DFT results

Compound & Symmetry & System & Method & Remark & Calculated min. direct gap [eV] & measured \\
\hline
F$_{4}$Na$_{3}$Rb & No. 65 & - & PBE & - & 5.405 & - \\
BaO$_{6}$PbZr$_{2}$ & No. 25 & -1% biaxial strain parallel to (001) & HSE06@PBE & - & 5.152 & - \\
rock-salt NaCl & Fm-3m & - & HSE06@PBE & - & 6.477 & band gap 8.75 eV (at an uncertain temperature) \\
GeSi$_{3}$ & No. 63 & - & GFN1-xTB (tight binding) & - & 0.304 & - \\
Ba2Mn2OSe2F2 & I4/mmm & spins alternating (101) planes & PBE & - & 1.003 & - \\
chalcopyrite ZnGeP2 & I-42d & - & RPBE & - & 1.497 & smallest direct gap 2.39 eV (300 K, reflectance spectra) \\
GeRu$_{4}$Si$_{3}$ & No. 146 & +1% biaxial strain parallel to (0001) & HSE06@PBE & doubtful: the step to a band edge, which was taken from another method's bands, may not hold here & 0.360 & - \\
In4Se3S & P3m1 & - & r2SCAN+D3(BJ) & - & 0.942 & - \\
zinc-blende GeSi & No. 216 & - & HSE06 & - & 2.310 & - \\
moschelite (HgI) & I4/mmm & at 2 GPa & PBE0@PBE & - & 2.977 & - \\
BP & - & sheet & HSEsol & - & 1.356 & - \\
Mg4ZrTiO8 & C2/m & - & WC & - & 3.030 & - \\
C$_{2}$NbSb & No. 186 & P = 1 GPa & HSE06@PBE & - & 1.659 & - \\
SSeSn$_{2}$ & No. 31 & +3% biaxial strain parallel to (010) & HSE06 & - & 1.495 & - \\
Y2Sc2Al3N7 & R-3m & +1.8% shear strain between [1-100] and [0001] & PBE & - & 1.254 & - \\
SnSiO4 & I41md & +1% uniaxial strain along [001] & revPBE & - & 2.107 & - \\
Ruddlesden–Popper Ba$_{3}$O$_{7}$Zr$_{2}$ & - & +1.5% shear deformation between [110] and [001] & optB88-vdW & - & 3.311 & - \\
CdCsSe$_{3}$Y & No. 63 & +2.4% shear deformation between [010] and [001] & HSE06@PBE & - & 3.070 & CdCsSe3Y (Cmcm): optical gap 2.54 eV (for light along the 11.1 Å axis, at an unstated temperature, by optical absorption, on a single crystal) \\
ClOY & No. 129 & fixed CeOCl cell & HSE06 & - & 6.382 & - \\
Al$_{3}$Ga$_{3}$P$_{5}$Sb & No. 156 & - & r2SCAN+D3(BJ) & doubtful: the gap is so narrow that the bands may be crossed or inverted & 0.074 & - \\
In2O3 & R3m & - & PBE & - & 0.754 & In2O3 (cubic, Ia-3): band gap 2.8 eV \\
GeSi$_{9}$ & No. 8 & uniaxial [010] strain of -2% & PBEsol & - & 0.733 & - \\
HfO$_{8}$Ti$_{3}$ & No. 47 & - & PBEsol & - & 1.872 & - \\
B$_{4}$In$_{4}$N$_{12}$ScY$_{3}$ & No. 156 & - & HSE06 & - & 1.221 & - \\
MgO$_{5}$Zn$_{4}$ & No. 119 & uniaxial [001] strain of -2.25% & HSEsol & - & 2.694 & Zn0.8Mg0.2O (alloy, Fm-3m): smallest direct gap 4.73 eV (film, abstract says band gap) \\
Al2PAs & P3m1 & +3.6% shear strain between [1-100] and [0001] & HSE06@PBE & - & 2.683 & - \\
sinoite (N$_{2}$OSi$_{2}$) & - & P = 10 GPa & HSE06@PBE & - & 7.160 & - \\
HfO$_{8}$TiZr$_{2}$ & No. 111 & uniaxial [001] strain of -1.5% & HSE06 & - & 5.079 & - \\
SiO2 & Pna21 & +1.6% uniaxial strain along [001] & PBEsol & - & 5.650 & unstrained SiO2 (P42/mnm): optical gap 8.75 eV (single crystal, 290 K, optical absorption threshold) \\
MgZnO2 & R-3m & - & GW (G0W0 from PBE) & - & 4.586 & MgZnO2 (alloy, P63mc): band gap 4.5 eV (film) \\
AgScF4 & P4/mmm & - & PBEsol & - & 2.383 & - \\
NaLaSn2O6 & Fm-3m & at 2.5 GPa & r2SCAN0 & - & 4.967 & - \\